DFT-r2SCAN predicts that pyrochlore Dy2Ge2O7 has a ΔH_f of -2.9 eV per atom.
DFT-HSE06 predicts that V2O5 [P4122] has a calculated band gap E_g of 2.9 eV. Measurements on V2O5 (Pmmn) find an optical gap of 2.31 eV (powder, diffuse reflectance).
PBEsol, with faces that a learned potential relaxed and DFT didn't gives Ir1 La1 O6 Rb3 [R-3c] a formation energy of a 5 nm nanoparticle from MLIP-relaxed slabs (no DFT relaxation) of -1.641 eV per atom.
DFT-r2SCAN gives Mg2 N3 P1 [P42/mnm] an average volume per atom of 11 Å³ per atom. Experimentally, Mg2 N3 P1 (Cmc21) has a volume of 10.87 Å³/atom (diffraction).
DFT-PBEsol predicts that Zr2CN [R-3m] has a calculated band gap E_g of 0.0 eV.
DFT-r2SCAN predicts that Ge1 S1 [P-421m] has a total magnetic moment per atom of 0.0 μ_B/atom.
DFT-r2SCAN predicts that Sr2ZnO3 [Immm] has an average volume per atom of 15 Å³ per atom.
DFT-r2SCAN gives the As8 Ga32 N1 P23(211) surface [I-42m] a surface energy σ of 1.0 J/m2.
DFT-r2SCAN gives Rh3 Sn1 [Pm-3m] an average volume per atom of 15 Å³ per atom.
a learned potential, on a structure that the potential relaxed and DFT didn't gives Cl1 I1 Sn1 [Pca21] a MLIP-relaxed volume (no DFT relaxation) of 31.60 Å³ per atom, a MLFF formation energy E_form of the MLFF-optimised structure without DFT re-optimisation of -0.845 eV per atom and a ΔE_MLIP vs. competing phases (MLIP-relaxed, not DFT-relaxed) of 24 meV/atom.
r2SCAN+rVV10 gives the As4 C12 F31 I1 N12(110) surface [P1] a surface energy σ of 0.1 J/m2.
DFT-r2SCAN predicts that Ag1 Mn2 Ru1 [P4/mmm] has a maximum atomic magnetic moment μ_max of 3.82 μB, a μ_0M of 0.00 T, a magnitude of the spin polarization at the Fermi level of 0.00 % and a FM stabilisation energy against the most favourable competing order of -164 meV per magnetic atom.